Calculated properties

With PBEsol, we obtain for TiPt₆Pd [#123] (biaxial ε∥ = +1%, (001) plane) an atomic volume of 14.9 A^3/atom.
With r²SCAN+rVV10, we obtain for Si₂Te [#63] (4 GPa) an atomic volume of 23.8 A^3/atom.
With SOGGA, we obtain for ScAg₅Si [#123] an atomic volume of 17.6 A^3/atom.
Calculations on SrCa₃O₄ [#221] with AM05 yield an atomic volume of 14.6 A^3/atom.
Calculations on Hf₄AlC₂Se [#187] with PET-OMAD-S (machine-learned potential) yield an atomic volume of 15.9 A^3/atom.
With HSE06, we obtain for Ag₂CdSiSe₃Te [#8] an atomic volume of 27.3 A^3/atom.
Calculations on Sc2AgGa3 [Pmm2] (at 16 GPa) with PBEsol yield an atomic volume of 15.4 A^3/atom.
Calculations on Li₃Lu₂ScTe₆ [#162] with PBEsol yield an atomic volume of 25.8 A^3/atom.
With r2SCAN, we obtain for YGa₃N₄ [#25] an atomic volume of 12.8 A^3/atom.
With rVV10, we obtain for MoSeTe [#164] an atomic volume of 23.8 A^3/atom.
With PET-OMat-S (machine-learned potential), we obtain for TiIr₇ [#225] an atomic volume of 14.5 A^3/atom.
Calculations on BaAuZn₂Si [#107] with MS2 yield an atomic volume of 21.1 A^3/atom.
With HSE06, we obtain for GeO₂ [#141] an atomic volume of 10.3 A^3/atom. When GeO2 (P42/mnm) is measured, the volume is 9.26 Å³/atom (diffraction).
Calculations on cristobalite-type AlPO₄ [#82] (biaxial ε∥ = -3%, (001) plane) with r²SCAN+rVV10 yield an atomic volume of 14.2 A^3/atom. Measurements on unstrained AlPO4 (P3221) find a volume of 12.88 Å³/atom (298 K, diffraction).
With r2SCAN, we obtain for Nb₆C₂ON₃ [#8] (biaxial ε∥ = -1.2%, (001) plane) an atomic volume of 11.5 A^3/atom.
Calculations on scheelite-type BaWO₄ [#88] (biaxial ε∥ = -1%, (001) plane) with r2SCAN yield an atomic volume of 16.7 A^3/atom.